Simulation summary

- BaLu2PtO5 (P4/mbm, No. 127): DFT-r2SCAN heat of formation -2.91 eV per atom
- BaBi4O6Br2 (I4/mmm): r2SCAN+rVV10 heat of formation -1.54 eV per atom
- LiCrVF6 (P-31c, No. 163): DFT-HSE06 heat of formation -3.12 eV per atom
- CsTl4Br5 (C2/m): DFT-PBE heat of formation -1.06 eV per atom
- KTl3F6 (R-3): DFT-HSE06 heat of formation -2.08 eV per atom
- bismuth telluride bromide (P63mc, No. 186): r2SCAN+D4 heat of formation -0.55 eV per atom; vs expt.: BiTeBr (P3m1): formation enthalpy = -127.2 kJ/mol, or -0.4394 eV/atom (298 K, from decomposition vapour pressure data)
- Cs2BaSrI6 (C2/m, No. 12): r2SCAN+rVV10 heat of formation -1.93 eV per atom
- Gd2Pd5Pt (P4/mmm, No. 123): DFT-r2SCAN heat of formation -0.88 eV per atom